DFT results

Compound & Space group & System & Functional & Remark & Result & measured \\
\hline
NaAlSn2O6 & R3 & - & DFT-PBEsol & - & c$_{33}$ 253.5 GPa; c$_{44}$ 84.68 GPa; maximum zone-centre vibrational frequency of the computational cell 711.9 cm-1; VRH Poisson's ratio 0.269; polycrystalline longitudinal elastic wave velocity v$_l$ 6.842 km s⁻¹; transverse acoustic velocity v$_T$ in polycrystalline form 3.849 km s⁻¹ & - \\
OsN2 & Pnnm & - & DFT-PBEsol & - & density 13.53 g cm⁻³; average nearest-neighbor distance 1.621 Å; unit cell dimension a 4.108 Å; b lattice parameter 4.900 Å; c lattice constant 2.663 Å; average of the 6 shortest interatomic distances from the Os site 2.071 Å & a = 4.102, b = 4.91, c = 2.714 Å (synchrotron powder XRD at ambient pressure, on the paper's own axes) \\
Hf3NbC4 & Pmmm & - & DFT-HSE06 & - & calculated band gap 0.0 eV & - \\
W2TaB2 & P4/mbm & - & DFT-r2SCAN & - & density 16.02 g cm⁻³; average nearest-neighbor distance 2.226 Å; unit cell dimension a 6.097 Å; c lattice constant 3.180 Å; average of the 4 shortest interatomic distances from the Ta site 2.457 Å & - \\
SnB$_2$TiS$_6$ & R$\bar{3}$, No. 148 & - & DFT-r2SCAN & - & calculated lowest direct band-gap energy E$_{dir}$ 0.533 eV & - \\
ZnGeSe$_3$ & R$\bar{3}$, No. 148 & - & DFT-r2SCAN & - & enthalpy of formation -0.3 eV atom⁻¹ & - \\
SrMg$_5$ & P6/mmm, No. 191 & - & MACE-MPA-0 (machine-learned potential) & - & shear modulus (VRH average) 5.89 GPa; E$_{Hill}$ 16.46 GPa; c$_{11}$ 54.65 GPa; c$_{12}$ 19.38 GPa; c$_{13}$ 17.54 GPa; c$_{33}$ 31.11 GPa & - \\
Mg2AlGa3O8 & R-3m & +1.5% shear strain between [11-20] and [1-100] & DFT-r2SCAN & - & strain-induced change in total energy 0.728 meV/atom; shear stress component 1.535 GPa & - \\
Si5C3 & R3m & - & DFT-PBEsol & without LO-TO splitting & maximum zone-center phonon frequency (no LO-TO splitting) 857 cm-1 & - \\
hexagonal zinc telluride & P6$_3$mc, No. 186 & under biaxial strain of +2.4% in the (10$\bar{1}$0) plane & mBJ & - & calculated band gap 2.2 eV & ZnTe (P63mc): band gap 2.3 eV (nanostructure, micro-photoluminescence of single nanowires at room temperature) \\
cubic tetranickel nitride & - & - & DFT (LDA) & - & density of states within about 0.2 eV of the Fermi energy 1.711 states/eV per atom; spin polarization near E$_F$ -35.46 %; largest local spin magnetic moment μ$_{spin}$ 0.571 Bohr magnetons & - \\
molybdenum phosphide & P$\bar{6}$m2, No. 187 & ε_[1$\bar{1}$00] = +0.8%, uniaxial & DFT-r2SCAN & - & softest optical mode frequency at q = 0 (negative if unstable) 395.4 cm-1 & - \\
BaIrZn$_3$ & I4mm, No. 107 & - & DFT-PBEsol & - & density of states within about 0.2 eV of the Fermi energy 0.491 states/eV per atom; shear modulus (VRH average) 12.27 GPa; E$_{Hill}$ 33.82 GPa; c$_{11}$ 90.48 GPa; c$_{12}$ 5.64 GPa; c$_{13}$ 57.64 GPa & - \\
K$_2$Te$_5$ & C2/m, No. 12 & - & DFT-PBEsol & without LO-TO splitting & maximum zone-center phonon frequency (no LO-TO splitting) 143 cm-1 & - \\
Cs2SrCaCl6 & Fm-3m & - & BEEF-vdW & without LO-TO splitting & maximum zone-center phonon frequency (no LO-TO splitting) 250 cm-1 & - \\
TaAl2 & Cmmm & - & DFT (LDA) & - & density of states within about 0.2 eV of the Fermi energy 0.438 states/eV per atom & - \\
TiAl$_2$ & Pmmn, No. 59 & - & MACE-MPA-0 (machine-learned potential) & - & atomic volume 16 A^3/atom & TiAl2 (Cmmm): volume 16.09 Å³/atom (diffraction) \\
trigonal barium disilicide & - & - & SCAN+rVV10 & - & density of states within about 0.2 eV of the Fermi energy 0.269 states/eV per atom; mean magnitude of the group velocity on the Fermi surface 5.726 10⁵ m/s & - \\
NbNS & Immm, No. 71 & - & PET-MAD-S 1.6 (machine-learned potential) & without LO-TO splitting & maximum zone-center phonon frequency (no LO-TO splitting) 859 cm-1 & - \\
In$_2$SnS & I$\bar{4}$2d, No. 122 & ε_[110] = +2.25%, uniaxial & DFT-PBEsol & - & strain-induced change in total energy 2.201 meV/atom; axial stress under uniaxial loading (tensile positive) 1.024 GPa & - \\
GaAsSe$_4$ & P$\bar{4}$2c, No. 112 & - & DFT (LDA) & doubtful: it relaxed to a cell whose proportions differ from the given one's by over 8% & orientationally averaged effective hole mass (harmonic average) 0.527 mₑ & - \\
CuPt-ordered InAlP2 & R3m & +2% uniaxial strain along [0001] & PBEsol on HSE06 bands+SOC & - & directionally averaged electron mobility at 300 K 329.8 cm²/Vs; electron mobility along the stress direction at 300 K 447.1 cm²/Vs; electron mobility μ$_e$ at 300 K averaged over directions normal to the stress axis 271.1 cm²/Vs; directionally averaged hole mobility at 300 K 162.7 cm²/Vs; 300 K mobility of holes averaged over directions perpendicular to the stress 217.6 cm²/Vs & Al0.5In0.5P (alloy, F-43m): electron mobility 400 cm²/(V s) (1e+17 carriers per cm³, 300 K, n-type, Se-doped) \\
ZnIn$_2$HfO$_6$ & R3, No. 146 & - & r2SCAN+D3(BJ) & - & electron effective mass m* 0.30 mₑ & - \\
In$_2$GaAsSb$_2$ & P3m1, No. 156 & under biaxial strain of -1.5% in the (0001) plane & SG4 & without LO-TO splitting & maximum zone-center phonon frequency (no LO-TO splitting) 219 cm-1 & - \\
FrPdH & Cmcm, No. 63 & - & DFT-r2SCAN & - & enthalpy of formation -0.3 eV atom⁻¹ & - \\
yttrium orthovanadate & Cmcm, No. 63 & - & DFT-PBEsol & - & enthalpy of formation -3.0 eV atom⁻¹ & - \\
orthorhombic silicon disulfide & - & ε_[100] = +3%, uniaxial & rVV10 & doubtful: it relaxed to a cell whose proportions differ from the given one's by over 8%; without LO-TO splitting & maximum zone-center phonon frequency (no LO-TO splitting) 588 cm-1 & unstrained SiS2 (bulk chain structure of edge-sharing tetrahedra, Ibam): highest zone-centre phonon 630 cm⁻¹ (Raman) \\
Mg$_3$Zn$_2$S$_3$Se$_2$ & Cm, No. 8 & - & vdW-DF2 & - & enthalpy of mixing ΔH$_{mix}$ from the Cm end members Zn$_5$S$_3$Se$_2$ and Mg$_5$S$_3$Se$_2$ 17.59 meV/atom & - \\
RhAl$_3$S$_6$ & R$\bar{3}$, No. 148 & - & DFT-PBEsol & - & c$_{13}$ 51.45 GPa; c$_{33}$ 119.5 GPa; c$_{44}$ 50.12 GPa; VRH Poisson's ratio 0.246; polycrystalline longitudinal elastic wave velocity v$_l$ 6.441 km s⁻¹; transverse acoustic velocity v$_T$ in polycrystalline form 3.738 km s⁻¹ & - \\
Pb4Cd2SeS3Te2 & Cm & - & DFT-PBEsol & - & atomic volume 26 A^3/atom & - \\
Ti$_3$Pd$_5$ & P4/mmm, No. 123 & under biaxial strain of -0.8% in the (110) plane & HSE12s & - & strain-induced change in total energy 2.024 meV/atom; mean in-plane stress σ$_∥$ (positive = tensile) -2.731 GPa & - \\
Ba$_2$Zn$_3$CdO$_6$ & C2, No. 5 & - & DFT-r2SCAN & - & maximum zone-centre vibrational frequency of the computational cell 590.6 cm-1; enthalpy of mixing ΔH$_{mix}$ from the Immm end members BaZn$_2$O$_3$ and BaCd$_2$O$_3$ 18.25 meV/atom & - \\